[PET-OMat-S+D3(BJ) (machine-learned potential)] ordered Cs0.5K0.5LaO2 (#187): cell volume per atom = 19.7 Å³/atom
[DFT (PBEsol)] Fr2WOCl5 (I4mm), +2% biaxial strain in the (001) plane: cell volume per atom = 30.7 Å³/atom
[HSEsol] LaNiO2 (#123), -1.6% biaxial strain in the (001) plane (remark: doubtful): cell volume per atom = 12.5 Å³/atom
[hybrid DFT (HSE06)] antiperovskite Sr3PbO (#221): cell volume per atom = 27.6 Å³/atom; vs lab value: volume 27.32 Å³/atom (diffraction)
[hybrid DFT (HSE06)] Si3GeSn2 (#44): cell volume per atom = 25.1 Å³/atom
[hybrid DFT (HSE06)] Mo2Pd5Ir (Amm2): cell volume per atom = 14.6 Å³/atom
[vdW-DF2] ordered Zr0.5Hf0.5O2 (#88): cell volume per atom = 12.0 Å³/atom
[DFT (r2SCAN)] Au3CuAg2 (#12), -1.5% uniaxial strain along [010]: cell volume per atom = 16.5 Å³/atom
[rigid-ion Morse (force field)] GdCuO2 (P63/mmc) (remark: doubtful: it relaxed to a cell whose proportions differ from the given one's by over 8%): cell volume per atom = 15.8 Å³/atom
[hybrid DFT (HSE06)] BAlAs2 (#25), -1.5% biaxial strain in the (001) plane: cell volume per atom = 17.5 Å³/atom
[DFT-LDA] SrPd2P2 (#139): cell volume per atom = 16.8 Å³/atom; vs lab value: volume 17.48 Å³/atom (diffraction)
[DFT (r2SCAN)] Ca2Pt2Cd (#71): cell volume per atom = 22.3 Å³/atom
[BEEF-vdW] IrB (#129): cell volume per atom = 10.9 Å³/atom
[MACE-MPA-0 (machine-learned potential)] Ta2W3Ru4 (#164): cell volume per atom = 15.5 Å³/atom
[PBE0] anatase (TiO2): cell volume per atom = 11.3 Å³/atom; vs lab value: volume 11.17 Å³/atom (diffraction)
[hybrid DFT (HSE06)] HfTi2V6Mn3 (Immm), -2.4% biaxial strain in the (001) plane: cell volume per atom = 13.1 Å³/atom